First-principles data

We ran DFT-LDA on Ge2Bi2S2Te3 (R3m) (+1.6% biaxial strain in the (0001) plane) and found that its calculated band gap is 0.4 eV.
We ran HSE06+D3 on CdSbO2F (P21/m) (-2% uniaxial strain along [010]) and found that its calculated band gap is 3.1 eV.
We ran HSE06+D3(BJ) on Hf2VS2Se4 (P-3m1) (+1.6% uniaxial strain along [0001]) (remark: doubtful) and found that its calculated band gap is 0.5 eV.
When K2NaNF6 (Fm-3m) is calculated with DFT (PBEsol), the calculated band gap is 2.9 eV.
When Rh4AgCu (Amm2) (on the lattice of Co4AgCu) is calculated with HSE06 hybrid DFT, the calculated band gap is 0.0 eV.
When PtP (R-3m) (-4.5% biaxial strain in the (0001) plane) is calculated with TASK, the calculated band gap is 0.0 eV.
When ScZrNO2 (Imma) is calculated with TASK, the calculated band gap is 1.2 eV.
Experiment gives MgTe (phase not stated) a band gap of 3.49 eV. We ran HSE06 hybrid DFT on MgTe (I4/m) and found that its calculated band gap is 2.4 eV.
We ran HSE06 hybrid DFT on Mo17O47 (P2/m) and found that its calculated band gap is 0.0 eV.
When Ti4VGe3 (I4/mcm) (-1.2% uniaxial strain along [110]) is calculated with r2SCAN meta-GGA, the calculated band gap is 0.0 eV.
When InSc2AlO5 (P3m1) is calculated with r2SCAN+rVV10, the calculated band gap is 0.0 eV.
Experimentally, unstrained Sr3Ti2O7 (I4/mmm) has a band gap of 3.44 eV (powder, 295 K, diffuse reflectance). We ran TASK on Ruddlesden–Popper Sr3Ti2O7 (I4/mmm) (+0.75% biaxial strain in the (100) plane) and found that its calculated band gap is 2.8 eV.
When C6H16O4P2 (P-1) (at 2 GPa) is calculated with HSE06+D3, the calculated band gap is 4.6 eV.
We ran N12-SX on TiSnPt10P2 (I4/mmm) and found that its calculated band gap is 0.0 eV.
When SbInF6 (R-3) (-2.25% biaxial strain in the (0001) plane) is calculated with sX-LDA, the calculated band gap is 4.3 eV.
We ran DFT (PBEsol) on AuAgCl6 (P312) (at 0.5 GPa) (remark: doubtful: the gap is so narrow that the bands may be crossed or inverted) and found that its calculated band gap is 0.1 eV.